Calculated properties

When SrNiZnAl₂ (I4mm) is calculated with optB88-vdW, the average DOS within approximately ±0.2 eV of the Fermi level is 0.619 states/eV per atom.
When Si3CGe2 (I-4m2) (-2.4% uniaxial strain along [110]) is calculated with r2SCAN+rVV10, the average DOS within approximately ±0.2 eV of the Fermi level is 0.050 states/eV per atom, the strain energy per atom is 4.612 meV per atom and the uniaxial normal stress (compression negative) is -3.536 GPa.
When IrNiCu (I4mm) (at 5 GPa) is calculated with HSE06, the average DOS within approximately ±0.2 eV of the Fermi level is 0.697 states/eV per atom and the average Fermi velocity is 3.969 10⁵ m/s.
We ran LDA on SnGe₃C₂ (P3m1) (-0.8% biaxial strain in the (0001) plane) and found that its average DOS within approximately ±0.2 eV of the Fermi level is 0.144 states/eV per atom.
When TiZrGe (I4/mmm) is calculated with HSE12+SOC, the average DOS within approximately ±0.2 eV of the Fermi level is 0.467 states/eV per atom.
We ran r2SCAN+SOC on L12 Mn₃Ge (Pm3̄m) and found that its average DOS within approximately ±0.2 eV of the Fermi level is 0.614 states/eV per atom, its highest spin moment of any atom is 3.191 μB and its maximum magnitude of the site-projected orbital moment is 0.003 μB. When Mn3Ge (Pm-3m) is measured, the ordered moment is 0.87 μB (powder, for Mn, saturation magnetisation per Mn).
When HfMnAu₄ (C2/m) (+1.5% shear strain between [010] and [100]) is calculated with r2SCAN+rVV10, the average DOS within approximately ±0.2 eV of the Fermi level is 0.313 states/eV per atom, the spin polarisation near the Fermi level is 23.19 %, the highest spin moment of any atom is 4.332 μB, the strain energy per atom is 0.944 meV per atom and the shear stress σs is 1.148 GPa.
We ran PBEsol+SOC on MgPtSi (F4̄3m) and found that its average DOS within approximately ±0.2 eV of the Fermi level is 0.445 states/eV per atom, its average Fermi velocity is 8.428 10⁵ m/s, its VRH shear modulus G is 31.57 GPa, its modulus of elasticity (Hill average) is 87.19 GPa, its c11 is 165.9 GPa and its c12 is 99.79 GPa.